DFT results

Sn₂Ge₃ in Cm by PET-OMat-S (machine-learned potential) -> VRH shear modulus G 29.18 GPa, VRH Young's modulus 72.09 GPa, Poisson's ratio (Hill) 0.235, Vickers hardness HV from an empirical formula 4.406 GPa
3C-silicon carbide in F4̄3m by r²SCAN -> VRH shear modulus G 204.5 GPa, VRH Young's modulus 471.8 GPa, C11 414.3 GPa, C12 133.4 GPa, C44 263.1 GPa, Poisson's ratio (Hill) 0.154; vs experiment: shear modulus = 168 GPa (β, ZnS type), Young's modulus = 470 GPa (sphalerite), C11 = 390 GPa (cubic), C12 = 142 GPa (β, single crystal, 298 K), C44 = 256 GPa (β, single crystal, 298 K), Poisson's ratio = 0.168 (experimental value quoted in Table 1 for the B3 phase)
NiZnInBi in P3m1 by MACE-MPA-0 (machine-learned potential) -> VRH shear modulus G 25.10 GPa, VRH Young's modulus 65.71 GPa, C11 88.43 GPa, C12 41.39 GPa, C13 37.90 GPa, C33 105.4 GPa
rock-salt tin(II) telluride by r²SCAN -> VRH shear modulus G 30.73 GPa, VRH Young's modulus 74.82 GPa, C11 126.5 GPa, C12 2.90 GPa, C44 18.46 GPa, Poisson's ratio (Hill) 0.217; vs experiment: shear modulus = 20.8 GPa (isotropic average of measured elastic constants), Young's modulus = 51.2 GPa (ultrasonic pulse echo), C11 = 109.3 GPa (298 K), C12 = 7.5 GPa (298 K), C44 = 9.7 GPa (single crystal), Poisson's ratio = 0.267 (isotropic average of measured elastic constants)
W2HfTiO8 in Pmmm by PET-MAD-S 1.6 (machine-learned potential) -> VRH shear modulus G 93.34 GPa, VRH Young's modulus 248.4 GPa, maximum zone-centre phonon frequency ω_max of the modelled cell 733.7 1/cm, Poisson's ratio (Hill) 0.331, longitudinal acoustic velocity (polycrystalline average) 6.477 km/s, transverse sound velocity vt of the polycrystalline aggregate 3.256 km/s
rock-salt barium sulfide by PBEsol+D3 -> VRH shear modulus G 26.38 GPa, VRH Young's modulus 66.76 GPa, C11 112.0 GPa, C12 15.09 GPa, C44 17.13 GPa, Poisson's ratio (Hill) 0.265
AlGaSb₂ in P4̄m2 by GGA-PBEsol -> VRH shear modulus G 29.91 GPa, VRH Young's modulus 75.51 GPa, alloy formation enthalpy from the F4̄3m parent compounds GaSb and AlSb 4.284 meV per atom, longitudinal acoustic velocity (polycrystalline average) 4.363 km/s
MgCdZn2O4 in Amm2 by SevenNet-l3i5 (machine-learned potential) -> VRH shear modulus G 27.46 GPa, VRH Young's modulus 75.66 GPa, Poisson's ratio (Hill) 0.378, longitudinal acoustic velocity (polycrystalline average) 5.345 km/s, transverse sound velocity vt of the polycrystalline aggregate 2.369 km/s, ΘD (elastic) 329.8 K
CdPSe₃ in R3̄ by optB88-vdW -> VRH shear modulus G 16.31 GPa, VRH Young's modulus 41.96 GPa, C11 79.35 GPa, C12 29.94 GPa, C13 15.83 GPa, C33 37.84 GPa
CuAg₃O₂ in R3̄m by GGA-PBE -> VRH shear modulus G 2.90 GPa, VRH Young's modulus 8.59 GPa, maximum zone-centre phonon frequency ω_max of the modelled cell 616.7 1/cm, alloy formation enthalpy from the Pn3̄m parent compounds Cu₂O and Ag₂O -19.70 meV per atom, Poisson's ratio (Hill) 0.481
cubic aluminum antimonide by GGA-PBEsol -> VRH shear modulus G 28.78 GPa, VRH Young's modulus 73.30 GPa, C11 80.52 GPa, C12 40.59 GPa, C44 36.78 GPa, Poisson's ratio (Hill) 0.273; vs experiment: shear modulus = 32.5 GPa (isotropic average), Young's modulus = 79.4 GPa (zincblende, isotropic polycrystal average), C11 = 87.7 GPa (single crystal, 300 K), C12 = 44.27 GPa (single crystal, 300 K), C44 = 40.76 GPa, Poisson's ratio = 0.33 (zincblende)
FeCoPtNi in P4mm by PET-OMat-S (machine-learned potential) -> VRH shear modulus G 93.66 GPa, VRH Young's modulus 240.7 GPa, C11 362.5 GPa, C12 70.32 GPa, C13 139.7 GPa, C33 256.2 GPa
LaY₅Nb₂O₁₄ in C2/m by SevenNet-0 (machine-learned potential) -> VRH shear modulus G 69.44 GPa, VRH Young's modulus 176.9 GPa, maximum zone-centre phonon frequency ω_max of the modelled cell 821.4 1/cm
ZrWN2O2 in Pc by GGA-PBE -> VRH shear modulus G 91.05 GPa, VRH Young's modulus 231.6 GPa
K4Sn5Si7P12 in Pm by PET-OMAD-S (machine-learned potential) -> VRH shear modulus G 16.61 GPa, VRH Young's modulus 38.86 GPa, maximum zone-centre phonon frequency ω_max of the modelled cell 496.3 1/cm, alloy formation enthalpy from the Pnma parent compounds KSn₃P₃ and KSi₃P₃ 12.41 meV per atom, Poisson's ratio (Hill) 0.170, longitudinal acoustic velocity (polycrystalline average) 3.562 km/s
La₅Y₃O₈H₈ in P4̄m2 by MACE-MPA-0 (machine-learned potential) -> VRH shear modulus G 56.27 GPa, VRH Young's modulus 143.2 GPa, maximum zone-centre phonon frequency ω_max of the modelled cell 1067 1/cm, alloy formation enthalpy from the P4/nmm parent compounds LaOH and YOH 24.94 meV per atom, Poisson's ratio (Hill) 0.273, longitudinal acoustic velocity (polycrystalline average) 5.846 km/s